DFT results

With DSH, we obtain for Sr2AgO2Br (#166) a calculated smallest direct gap of 5.665 eV. With r²SCAN, we obtain for Sr2Zn4AlInSi2 (#5) a longitudinal speed of sound in a polycrystal of 4.989 km/s, a transverse speed of sound in a polycrystal of 3.075 km/s and an elastic Debye temperature of 369.8 K. Calculations on MnNi5 (#65) with LDA yield a net magnetic moment of 1.06 μB/atom. With PBEsol, we obtain for CaPd2Sn (#166) (+4.5% uniaxial strain along [1-100]) a density of states within about 0.2 eV of the Fermi level of 0.493 states/eV per atom, a mean Fermi velocity of 6.913 10⁵ m/s and a uniaxial stress, positive in tension of 4.250 GPa. With rev-vdW-DF2, we obtain for Hf2BC (#38) a calculated band gap of 0.00 eV. With rVV10, we obtain for B1 PbS (-1.5% uniaxial strain along [110]) a calculated band gap of 0.31 eV. Experimentally, unstrained PbS (NaCl type, Fm-3m) has a band gap of 0.42 eV (300 K, direct). Calculations on PdSe2 (#14) (-1% biaxial strain in the (001) plane) with optB88-vdW yield a lowest optical phonon at the zone centre (negative if imaginary) of 66.16 cm⁻¹. Calculations on Ba4AsSe2Br (#10) with PBEsol yield a mean electron effective mass of 0.33 m_e. Calculations on Ag2InGaSSe3 (P1) with HSE06 yield a density of 5.391 g/cm³, a mean distance to the nearest neighbour of 2.437 Å, a lattice constant a of 5.996 Å, a lattice constant b of 6.064 Å, a lattice constant c of 7.063 Å and a mean distance from In to its 4 nearest neighbours of 2.572 Å. With LDA, we obtain for AlBN2 (#26) a volume of 7.9 Å³/atom. With TASK, we obtain for PbSnTe2 (R3m) (-1.2% uniaxial strain along [1-100]) a calculated band gap of 0.82 eV. Calculations on BaSrPtI (#11) with PET-MAD-S 1.6 (machine-learned potential) yield a shear modulus (Hill average) of 15.40 GPa, a Young's modulus (Hill average) of 39.61 GPa, a highest zone-centre vibration of the computed cell of 139.3 cm⁻¹, an energy of mixing from Sr2PtI and Ba2PtI in the P21/m structure of -18.52 meV/atom, a Poisson's ratio (Hill average) of 0.286 and a longitudinal speed of sound in a polycrystal of 2.805 km/s. Calculations on Y2ZrAs3 (#139) with WC (remark: doubtful: it includes the strain energy of another functional's geometry) yield a formation energy of -1.43 eV/atom. With BEEF-vdW, we obtain for Mg2Zn3O5 (#8) a volume of 12.5 Å³/atom. Calculations on PbSn2ZnSe4 (#8) with r²SCAN yield a formation energy of -0.55 eV/atom. Calculations on Lu2ZnTiO6 (#148) (on the lattice of La2ZnTiO6) with r²SCAN+D3(BJ)-ATM yield a lowest optical phonon at the zone centre (negative if imaginary) of 108.5 cm⁻¹, a mean electronic relative permittivity of 4.779, a long-wavelength refractive index (mean over directions) of 2.186 and a birefringence (extraordinary less ordinary index) of 0.012. Calculations on NbFeP (#216) (on the lattice of NbFeAs) with PBEsol yield a largest spin moment on one atom of 0.000 μB. With r²SCAN, we obtain for SnB2TiS6 (R-3) (+1% biaxial strain in the (0001) plane) a volume of 20.3 Å³/atom. Calculations on Cs2KLuCl6 (#225) with LDA (remark: doubtful: it includes the strain energy of another functional's geometry) yield a formation energy of -2.30 eV/atom. Calculations on BaH2 (Pnma) with r²SCAN yield an elastic Debye temperature of 261.0 K. Calculations on tilasite (CaMgAsO4F) with r²SCAN yield a lowest optical phonon at the zone centre (negative if imaginary) of 53.74 cm⁻¹, a mean electronic relative permittivity of 2.812 and a long-wavelength refractive index (mean over directions) of 1.677. In experiments on it, the refractive index is 1.66 (tilasite, single crystal, at 589 nm, single listed index). With r²SCAN, we obtain for CdInGaSe2Te2 (#5) a calculated smallest direct gap of 1.412 eV. Calculations on Sn3Mg3Se5Te (#156) with r²SCAN (remark: without LO-TO splitting) yield a highest zone-center phonon frequency of 294 cm-1. Calculations on In2GaAs2Sb (#156) (+0.8% uniaxial strain along [0001]) with optB86b-vdW yield a density of states within about 0.2 eV of the Fermi level of 0.075 states/eV per atom. With HSE06, we obtain for Sc3Hf (#71) a volume of 24.3 Å³/atom. Calculations on Ca2LaNbO6 (#146) (at 16 GPa) with AM05 yield a calculated band gap of 3.74 eV. Calculations on TaHfInC (P-6m2) with r²SCAN yield a density of states within about 0.2 eV of the Fermi level of 0.301 states/eV per atom. Calculations on LiHfIrGe (F-43m) (+3% shear strain between [001] and [110]) with B3PW91 yield a calculated band gap of 2.13 eV. With r²SCAN, we obtain for Ba2Ni2In (#166) (at 4 GPa) (remark: without LO-TO splitting) a highest zone-center phonon frequency of 246 cm-1. With r²SCAN, we obtain for half-Heusler NaZnSb (F-43m) a volume of 23.0 Å³/atom. As measured, NaZnSb (P4/nmm) has a volume of 24.61 Å³/atom (diffraction). Calculations on NiCo2Sn2 (#187) with HSE06 (remark: not the ground state; doubtful) yield a formation energy of -0.15 eV/atom. With HISS, we obtain for MnAlSn (#107) a calculated smallest direct gap of 2.154 eV, a hole mass (harmonic mean over directions) of 0.925 m_e, a shear modulus (Hill average) of 102.2 GPa, a Young's modulus (Hill average) of 249.2 GPa, an elastic constant C11 of 260.6 GPa and an elastic constant C12 of 80.27 GPa.